Task: estimate the GFN1-xTB (tight binding) result for ordered Ge0.5Si2.5N4 [I-4] (+2% equibiaxial strain in (110), other strain components zero).
Answer: effective mass of electrons 0.84 m₀

Task: estimate the rigid-ion Morse (force field) result for antiferrodistortive strontium titanate (+2% axial strain along [001] at fixed cross-section) (remark: doubtful).
Answer: frequency of the lowest Γ-point optical mode (negative values denote imaginary frequencies) 111.1 1/cm

Q: What does revPBE+D3 give for wurtzite zinc selenide [P63mc] (remark: without LO-TO splitting)?
A: The highest Γ-point phonon frequency is 226 1/cm.
Measurements on ZnSe (zinc blende, F-43m) find a highest zone-centre phonon of 205 cm⁻¹ (powder, 300 K, Raman scattering).

Task: estimate the PBE0 result for ZrO2 [P42/nmc] (+3% uniaxial strain along [110]).
Answer: computed smallest direct gap 6.303 eV
When ZrO2 (tetragonal, P42/nmc) is measured, the smallest direct gap is 5.87 eV (film, nanostructure, 5 nm layers in Al2O3 nanolaminate, Al2O3 absorption subtracted, optical transmission and reflection).

Q: What does PBE give for FePt2Ni [P4/mmm] (uniaxial strain ε = +1.2% along [001])?
A: The mean transverse strain ε_trans is -0.372 %.

Q: What does HSE06@PBE give for AlPO4 [I-4] (-2.25% biaxial strain in the (001) plane)?
A: The computed smallest direct gap is 7.779 eV.

Task: estimate the mBJ result for LiMnAsO4 (lithium manganese arsenate) [I-4].
Answer: maximum local spin moment 4.610 μB

Task: estimate the GLLB-SC result for alpha-beryllium bromide.
Answer: computed band-gap energy 8.70 eV

Task: estimate the r2SCAN result for BaSrRuPbO6 [I-4].
Answer: magnetic moment 0.25 Bohr magnetons per atom

Q: What does MACE-MPA-0 (machine-learned potential) give for La3LiAu2O6 [C2/m]?
A: The atomic volume is 19.2 A^3/atom.

Task: estimate the SevenNet-l3i5 (machine-learned potential) result for Mn4FeNiB4 [C2/m].
Answer: atomic volume 9.0 A^3/atom

Task: estimate the SevenNet-l3i5+D3(BJ) (machine-learned potential) result for Zn2Hg2S3Se [Pmm2] (+1.6% uniaxial strain along [100], other dimensions held).
Answer: E(ε) − E(0) 1.644 meV atom⁻¹ and σ_uniaxial (tensile > 0) 1.388 GPa

Task: estimate the r2SCAN result for an ultrathin sheet of GeBi2Se2Te2 (in-plane uniaxial ε = +2%, ⊥ shortest lattice translation) (remark: doubtful).
Answer: electron affinity χ 4.58 eV

Q: What does r2SCAN give for Mo3Cr3Ga2 [R32] (on the lattice of Mo3Cr3Si2)?
A: The DOS within ~0.2 eV of E_F is 0.578 states/eV per atom.

Task: estimate the PBE result for Li2Co3TaO8 [R-3m] (uniaxial strain ε = -1% along [0001]).
Answer: effective mass of electrons 1.08 m₀

Q: What does LDA give for ordered Mg0.5Zn0.5O [Fd-3m]?
A: The atomic volume is 9.2 A^3/atom.

Task: estimate the PBEsol result for InGaAl2N4 [P3m1] (ε_biax = -1% in the (11-20) plane).
Answer: hole effective mass (harmonic mean over directions) 0.752 m₀, E(ε) − E(0) 2.777 meV atom⁻¹ and average in-plane normal stress (+ tensile, − compressive) -3.492 GPa

Task: estimate the r²SCAN+rVV10 result for Ge6O [P-31m].
Answer: DOS within ~0.2 eV of E_F 0.477 states/eV per atom

Task: estimate the rev-vdW-DF2 result for Sn2CGe [P-4m2] (under an applied pressure of 6 GPa) (remark: doubtful).
Answer: atomic volume 20.9 A^3/atom

Task: estimate the PBE result for Li4CoF7 [F-43m] (ε_biax = -0.75% in the (001) plane) (remark: doubtful: the cells may differ in a second way, such as a distortion that only some of them made, so their differences needn't come from the stated change).
Answer: DOS within ~0.4 eV of E_F 0.308 states/eV per atom, DOS spin polarization near E_F -95.95 %, E(ε) − E(0) -1.608 meV atom⁻¹ and average in-plane normal stress (+ tensile, − compressive) -0.283 GPa

Q: What does CHGNet 0.3.0 (machine-learned potential) give for ReMoO6 [P4/mmm]?
A: The C44 is 47.42 GPa, the Hill-averaged Poisson ratio is 0.300, the longitudinal acoustic velocity (polycrystalline average) is 7.426 km/s, the v_t (polycrystal) is 3.970 km/s and the elastic-constant Debye temperature T_D is 547.9 K.

Task: estimate the LDA result for CoAuCu2Sn4 [P3m1].
Answer: DOS within ~0.2 eV of E_F 0.446 states/eV per atom

Task: estimate the PBEsol result for HfZr2CN2 [P3m1] (uniaxial strain ε = +1.2% along [0001]).
Answer: computed band-gap energy 0.00 eV

Task: estimate the PET-OMat-S (machine-learned potential) result for CoPt3Ni2 [P2/m].
Answer: formation energy -0.10 eV per atom

Task: estimate the PBE result for PdCo3 [P-6m2].
Answer: DOS within ~0.2 eV of E_F 1.044 states/eV per atom, average band velocity magnitude at E_F 2.917 10⁵ m/s, DOS spin polarization near E_F -69.83 % and maximum local spin moment 1.774 μB

Task: estimate the PBEsol result for FePtNi6 [P4/mmm].
Answer: DOS within ~0.2 eV of E_F 1.230 states/eV per atom, DOS spin polarization near E_F -62.02 %, G_VRH 104.1 GPa, E_Hill 271.8 GPa, C11 319.9 GPa and C12 191.9 GPa

Q: What does PBE give for BC2P [P2221] (uniaxial strain ε = -3.6% along [100])?
A: The maximum distance from C to its first-shell neighbors is 1.832 angstrom and the mean transverse strain ε_trans is 0.705 %.

Q: What does PBEsol give for an ultrathin sheet of BO2N (in-plane uniaxial ε = -0.5%, ⊥ shortest lattice translation)?
A: The frequency of the lowest Γ-point optical mode (negative values denote imaginary frequencies) is 209.3 1/cm.

Q: What does PET-OMat-S+D3(BJ) (machine-learned potential) give for Pb3ZrTi2O9 [Pmm2] (ε_biax = -1.5% in the (010) plane)?
A: The atomic volume is 13.3 A^3/atom.

Task: estimate the PBE+D3(BJ) result for GaAl5Sb6 [Pm] (remark: doubtful: it includes the strain energy of another functional's geometry).
Answer: formation energy -0.09 eV per atom

Q: What does PBE give for CrSi2 [P6422] (+1.2% uniaxial strain along [0001])?
A: The effective mass of electrons is 0.85 m₀.
In experiments on unstrained CrSi2 (C40, P6222), the electron mass is 7 m_e (density-of-states, approximate).

Task: estimate the PBE result for an ultrathin sheet of In4N3Cl3 (remark: doubtful).
Answer: electron affinity χ 5.12 eV